Simulation summary

We ran r2SCAN+rVV10 on Ba3SnP3 [#14] (at a temperature of 600 K) and found that its lattice contribution to the thermal conductivity parallel to a is 0.43 W/(m·K), its b-axis lattice thermal conductivity is 0.43 W/(m·K) and its lattice thermal conductivity along the c axis is 0.52 W/(m·K).

When YPdZn [Pnma] is calculated with r2SCAN, the resistivity ρ_a at T = 300 K is 26 μΩ-cm, the ρ (I ∥ b) at 300 K is 18 μΩ-cm and the ρ (I ∥ c) at 300 K is 64 μΩ-cm.

We ran r2SCAN on Ag2MgSnS4 [P-42m] and found that its average frequency weighted by the Ag partial VDOS is 66 cm⁻¹, its average frequency weighted by the Mg partial VDOS is 249 cm⁻¹, its average frequency weighted by the Sn partial VDOS is 141 cm⁻¹ and its average frequency weighted by the S partial VDOS is 242 cm⁻¹.

When electrons in IrBiAs [P21/c] is calculated with r2SCAN + spin-orbit coupling (remark: The undoped crystal's own electrons and holes change the coefficient by 10 μV/K or more up to 10¹⁹ per cm³ at 300 K, up to 10¹⁹ at 600 K and up to 10²⁰ at 900 K, and the second set's often at heavier doping and lower temperature too. Those values, of which some even have their sign reversed, hang on the gap, and on giving electrons and holes the same relaxation time. r2SCAN usually makes a gap too narrow. HSE06 gives these bands a gap of 0.35 eV), the Seebeck coefficient (1e+18 cm⁻³ doping, 300 K) is -100 μV K⁻¹, the Seebeck coefficient (1e+19 cm⁻³ doping, 300 K) is -254 μV K⁻¹, the Seebeck coefficient (1e+20 cm⁻³ doping, 300 K) is -91 μV K⁻¹ and the Seebeck coefficient (1e+21 cm⁻³ doping, 300 K) is -32 μV K⁻¹.

When Ba2MgBi2 [Cmc21] is calculated with r2SCAN+rVV10 and r2SCAN, the elastic constant C11 is 62.8 GPa, the elastic constant C12 is 20.7 GPa, the elastic constant C13 is 21.8 GPa, the elastic constant C22 is 47.7 GPa, the elastic constant C23 is 21.2 GPa and the elastic constant C33 is 35.2 GPa.

When CaPtIn2 [#63] is calculated with PBEsol + spin-orbit coupling, the intrinsic resistivity at 300 K is 16.0 μΩ-cm. In experiments on CaPtIn2 (Cmcm), the resistivity is 20 μΩ cm (295 K).

We ran r2SCAN+U on hexagonal copper(I) ferrite and found that its combined compliance S11 + S12 (0 K) is 4.20 1/TPa, its elastic compliance S13 at 0 K is -1.08 1/TPa and its elastic compliance S33 at 0 K is 2.75 1/TPa.

We ran r2SCAN + spin-orbit coupling on Ag2MgTiSe4 [I-4] (remark: The undoped crystal's own electrons and holes change the coefficient by 10 μV/K or more up to 10¹⁸ per cm³ at 900 K, and the second set's often at heavier doping and lower temperature too. Those values hang on the gap, and on giving electrons and holes the same relaxation time. r2SCAN usually makes a gap too narrow. HSE06 gives these bands a gap of 2.02 eV) and found that its intrinsic σ/τ at 600 K is 2.7e-05 ×10¹⁸ per Ω m s and its intrinsic σ/τ at 900 K is 0.0035 ×10¹⁸ per Ω m s.